Simulation summary

| compound | space group | expt. | functional | volume per atom [Å³ per atom] |
|---|---|---|---|---|
| LiSrMgSiN₃ | No. 12 | - | PET-MAD-S 1.6 (machine-learned potential) | 12.3 |
| HfTiNb4Ga6 | C2/m | - | GGA-PBEsol | 16.1 |
| SrYMg₄Pt₂ | No. 6 | - | HSE | 23.2 |
| Ti2Ni | I4/mmm | Ti2Ni (Fd-3m): volume = 14.94 Å³/atom (diffraction) | GGA-PBEsol | 14.1 |
| Co2PdPt | P-1 | - | GGA-PBEsol | 12.8 |
| Ba₂SiSe₅ | No. 8 | - | r²SCAN | 31.1 |
| TaIrCuNi₃ | No. 160 | - | MS-PBEl | 12.0 |
| ZrTe₂ | No. 12 | - | GGA-PBEsol | 25.7 |
| BaSrUNiO₆ | No. 216 | - | TM | 14.0 |
| BaCa₂ScTi₂O₉ | No. 164 | - | r²SCAN | 12.5 |
| CdHgZn₃S₅ | No. 6 | - | Stillinger-Weber (force field) | 21.7 |
| D019 Co3Pt | P63/mmc | - | CHGNet 0.3.0 (machine-learned potential) | 12.2 |
| Au₄In₄Te₇Se | No. 8 | - | HSE | 34.8 |
| Ca₃Co₄Ga₂ | No. 12 | - | MACE-MPA-0 (machine-learned potential) | 19.1 |
| MnCo₂ | No. 63 | - | MACE-MPA-0 (machine-learned potential) | 10.9 |
| Zr₅S₂ | No. 15 | - | r²SCAN | 19.6 |
| Cd₂Nb₂O₇ | No. 12 | Cd2Nb2O7 (Fd-3m): volume = 12.67 Å³/atom (diffraction) | r²SCAN | 15.5 |
| Ni8CuAg5 | Amm2 | - | GGA-PBEsol | 12.7 |
| Cs₃Au₂Br | No. 123 | - | MS1 | 42.3 |
| Ba₂MgSO₆ | No. 225 | - | PET-MAD-S 1.6+D3(BJ) (machine-learned potential) | 11.7 |
| NbVAs₂Te₂ | No. 15 | - | r²SCAN | 20.8 |
| Cs₂SCl₄Br₂ | No. 139 | - | PET-OMat-S (machine-learned potential) | 34.1 |
| In₆AlGaAs₂Sb₆ | No. 8 | - | PET-MAD-S 1.6 (machine-learned potential) | 31.8 |
| MgCu₃Ga₂ | No. 194 | - | PET-OMat-S (machine-learned potential) | 14.6 |